DFT-r2SCAN gives orthorhombic Sc3Mg2Os (space group Cmmm, No. 65) an average volume per atom of 20.8 Å³/atom. DFT-r2SCAN predicts that cubic Fe2Pd (space group Fd-3m, No. 227) has an average volume per atom of 13.1 Å³/atom. r2SCAN+rVV10 predicts that rhombohedral CsSmS2 (space group R-3m, No. 166) has an average volume per atom of 29.9 Å³/atom. DFT-r2SCAN gives tetragonal Ba2AuScO4 (space group P4/mmm, No. 123) an average volume per atom of 17.7 Å³/atom. DFT-r2SCAN gives Y16HfZr15O56 (space group R-3m) an average volume per atom of 13.1 Å³/atom. DFT-r2SCAN gives orthorhombic TiIrGe (space group Pnma, No. 62) (without spin polarization) an average volume per atom of 15.2 Å³/atom. When KNi2S2 (I4/mmm) is measured, the volume is 18.44 Å³/atom (diffraction). DFT-r2SCAN predicts that KNi2S2 (space group P-3m1) has an average volume per atom of 17.6 Å³/atom. r2SCAN+U predicts that LuSc7Cr8Te8O48 (space group P-1) has an average volume per atom of 11.3 Å³/atom. In experiments on Co2Si (Pnma), the volume is 10.89 Å³/atom (diffraction). DFT-r2SCAN gives α-Co2Si (without spin polarization) an average volume per atom of 10.3 Å³/atom. DFT-r2SCAN predicts that Ba3AlO (space group Pm-3m) has an average volume per atom of 32.8 Å³/atom. DFT-r2SCAN gives EuAu2Hg (space group Cmcm) an average volume per atom of 23.1 Å³/atom. DFT-r2SCAN predicts that rhombohedral Mg3TeO6 (space group R3, No. 146) has an average volume per atom of 10.6 Å³/atom. DFT-r2SCAN predicts that monoclinic Zr2FeSi2 (space group C2/m, No. 12) has an average volume per atom of 16.3 Å³/atom. DFT-HSE06 predicts that monoclinic Cu2ZnGeTe2S2 (space group C2, No. 5) has an average volume per atom of 22.8 Å³/atom. Measurements on MnMoO4 (C2/m) find a volume of 14.23 Å³/atom (diffraction). r2SCAN+U predicts that triclinic MnMoO4 (space group P-1, No. 2) has an average volume per atom of 14.3 Å³/atom. DFT-r2SCAN predicts that orthorhombic Zr2CuAl5 (space group Pbam, No. 55) has an average volume per atom of 16.6 Å³/atom.